| Crystal | Space group | Theory | Result | lab value |
|---|---|---|---|---|
| BaTiO3 | Amm2, orthorhombic | r²SCANh | average volume per atom 12.9 Å³/atom | volume = 12.85 Å³/atom (diffraction) |
| Ba2Bi2Te5 | P-3m1 | r²SCAN+rVV10 | LTC in the direction of easiest heat flow at 300 K from the phonon Boltzmann equation at the r2SCAN level 1.62 W m-1 K-1 | - |
| LaMnSbO6 | P-31c | r2SCAN | average volume per atom 13.2 Å³/atom | - |
| ErZn2 | Imma, orthorhombic | r2SCAN | electrical resistivity due to phonon scattering at 300 K in the direction of highest conductivity, calculated with r²SCAN 21.82 μΩ cm | - |
| Ag3Se4Cl | R3m, rhombohedral | HSEsol | average volume per atom 26.3 Å³/atom | - |
| ordered Hf0.5Ti0.5N | R-3m, rhombohedral | r2SCAN | average interband ε2 from 800 to 2500 nm 22.2; ⟨σ_abs⟩/V over the 700–1350 nm band for a small sphere in H₂O 1.76 μm² per μm³; ⟨σ_abs⟩/V over the 400–700 nm band for a small sphere in H₂O 51.6 μm² per μm³ | - |
| Cr23C6 | Fm-3m, cubic | r²SCAN, with independent particles | optical constant k of the film at 193 nm 2.36; thin-film refractive index (n) at λ = 193 nm 1.56 | - |
| SrP2 | P21/c, monoclinic | r²SCAN+rVV10 | average volume per atom 24.1 Å³/atom | - |